DFT results

formula; symmetry; case; theory; remark; ionisation potential from a semi-local functional [eV]; semi-local DFT electron affinity (EA) [eV]; experiment
Zn₂PI(101) surface; I4̄2d; -; r2SCAN; -; 5.66; 3.27; -
Sc₂Y₄O₉(201̄) surface; C2/m; atoms: as cut; r2SCAN; -; 6.90; 2.67; -
LiMg₁₀O₁₀HF₂(0001) surface; R3̄m; against: CdTe; r2SCAN+rVV10; -; 8.38; 3.01; -
orthorhombic GeS(100) surface; Pnma; -; r2SCAN+rVV10; -; 5.04; 3.68; "GeS (Pnma): electron affinity = 4.11 eV (photoemission ionisation energy minus band gap); GeS (orthorhombic layered, Pnma): ionisation energy = 5.74 eV (XPS)"
TlIn₃O₈H₄(101̄) surface; P1̄; -; r2SCAN+rVV10; "from the mean of two faces 0.3 eV apart; about 0.5 eV less on a face of like energy; the crystal distorts in a learned potential"; 7.18; 5.38; -
HfCr₂O₈(100) surface; Cmcm; -; r2SCAN+rVV10; -; 7.78; 6.69; -
KMgAl3N4; P-1; (01-1) surface; r2SCAN; -; 3.02; -0.85; -
PrLiO₂(111̄) surface; P2₁/c; against: Si; r2SCAN+rVV10; "about 0.4 eV more on a face of like energy; 4f levels left out"; 4.28; 0.34; -
Ge4Se7F2; C2; (001) surface; r2SCAN+rVV10; -; 6.59; 4.41; -
ordered Cd₀.₂₅Zn₀.₇₅O(102) surface; P2₁; -; r2SCAN+rVV10; about 0.4 eV less on a face of like energy; 5.96; 5.20; -
Ba₄LiSbTe₃(112̄0) surface; P3m1; -; r2SCAN+rVV10; a learned potential puts a cut that couldn't be used 0.14 J/m² lower; 3.67; 2.38; -
LiGeSeS(100) surface; P2₁/c; against: water; r2SCAN+rVV10; -; 5.27; 3.27; -